{"compound": "SnSe2", "space_group": "P42/nmc, #137", "method": "HSE", "computed VBM–CBM gap [eV]": 1.1, "expt.": "SnSe2 (P-3m1): band gap = 1.02 eV"}
{"compound": "NaBaHfSbO6", "space_group": "P42/nnm, #134", "method": "HSE", "computed VBM–CBM gap [eV]": 5.3}
{"compound": "Mg8ZnSe9", "space_group": "P3m1, #156", "method": "HSE", "computed VBM–CBM gap [eV]": 2.6}
{"compound": "Ni6ZnGa5", "space_group": "P-3m1, #164", "method": "r²SCAN", "computed VBM–CBM gap [eV]": 0.0}
{"compound": "SmScO3", "space_group": "Pnma", "method": "HSE", "remark": "4f levels left out", "computed VBM–CBM gap [eV]": 6.2, "expt.": "SmScO3 (Pnma): band gap = 5.55 eV (film, ellipsometry)"}
{"compound": "Ta2Fe3AlSb", "space_group": "Pnma, #62", "method": "HSE", "computed VBM–CBM gap [eV]": 1.3}
{"compound": "MgCl2·2H2O", "space_group": "C2/m, #12", "method": "GW (G0W0 from r2SCAN)", "computed VBM–CBM gap [eV]": 9.0}
{"compound": "Cd3I5", "space_group": "C2/m, #12", "method": "HSE", "computed VBM–CBM gap [eV]": 2.5}
{"compound": "CsCaYTe3", "space_group": "P21/m, #11", "method": "HSE", "computed VBM–CBM gap [eV]": 2.0}
{"compound": "Ga2AlN3", "space_group": "Imm2", "method": "r²SCAN", "computed VBM–CBM gap [eV]": 3.0, "expt.": "Ga2AlN3 (alloy, P63mc): band gap = 4.09 eV (film, photoluminescence peak)"}
{"compound": "PaNb7B8O32", "space_group": "I-42m, #121", "method": "r2SCANh", "computed VBM–CBM gap [eV]": 4.0}
{"compound": "Hg3(BF4)AsTe", "space_group": "P3m1", "method": "G0W0 with spin-orbit coupling", "computed VBM–CBM gap [eV]": 3.5}
{"compound": "ZnPt2O6", "space_group": "P42/mnm, #136", "method": "r²SCAN", "computed VBM–CBM gap [eV]": 0.0}
{"compound": "Rb3GdSc2O6", "space_group": "C2/m, #12", "method": "HSE", "computed VBM–CBM gap [eV]": 4.7}
{"compound": "Li2Hf3Te7", "space_group": "R3, #146", "method": "HSE", "computed VBM–CBM gap [eV]": 0.6}
{"compound": "LiCu2PS4", "space_group": "Pmn21, #31", "method": "HSE", "computed VBM–CBM gap [eV]": 2.4}
{"compound": "GeSeS", "space_group": "I41/acd, #142", "method": "HSE", "computed VBM–CBM gap [eV]": 2.9}
{"compound": "W4Sb(N2)(N3)23", "space_group": "P1, #1", "method": "HSE06+D3", "computed VBM–CBM gap [eV]": 1.2}
{"compound": "PaHfO4", "space_group": "P2/c, #13", "method": "HSE", "computed VBM–CBM gap [eV]": 2.5}
{"compound": "KCu7S4", "space_group": "P1", "method": "HSE", "computed VBM–CBM gap [eV]": 1.5}
{"compound": "VWO5", "space_group": "P212121, #19", "method": "r2SCAN+U", "computed VBM–CBM gap [eV]": 1.3}
{"compound": "Cs2AgCl3", "space_group": "Pnma, #62", "method": "r2SCAN+rVV10", "computed VBM–CBM gap [eV]": 3.5}
{"compound": "ZnSc4Hf(AsO4)6", "space_group": "Imm2, #44", "method": "evGW0", "computed VBM–CBM gap [eV]": 6.8}
{"compound": "In4GaTe5", "space_group": "Cm, #8", "method": "HSE", "computed VBM–CBM gap [eV]": 1.1}
{"compound": "AgTcO3", "space_group": "F-43m, #216", "method": "r²SCAN", "computed VBM–CBM gap [eV]": 0.0}
{"compound": "RbY7Te20", "space_group": "C2/c, #15", "method": "HSE", "computed VBM–CBM gap [eV]": 0.6}
{"compound": "K2NiAs2", "space_group": "Cmcm", "method": "r²SCAN", "computed VBM–CBM gap [eV]": 0.0}
{"compound": "HgW2SeS3", "space_group": "P2/m, #10", "method": "HSE", "computed VBM–CBM gap [eV]": 0.5}
{"compound": "Ta2O5", "space_group": "Pmmn, #59", "method": "r²SCAN", "computed VBM–CBM gap [eV]": 2.9, "expt.": "Ta2O5 (phase not stated): band gap = 4.0 eV (approximate)"}
{"compound": "RbCuZrS3", "space_group": "P21/m, #11", "method": "HSE", "computed VBM–CBM gap [eV]": 1.3, "expt.": "RbCuZrS3 (Cmcm): band gap = 1.44 eV (diffuse reflectance)"}
{"compound": "SbAsS3", "space_group": "Pnma, #62", "method": "HSE", "computed VBM–CBM gap [eV]": 1.9, "expt.": "SbAsS3 (amorphous): optical gap = 1.93 eV (film, 298 K, indirect allowed Tauc fit, as-prepared, optical transmission)"}
{"compound": "MgSnF6", "space_group": "P-31c", "method": "HSE", "computed VBM–CBM gap [eV]": 7.7}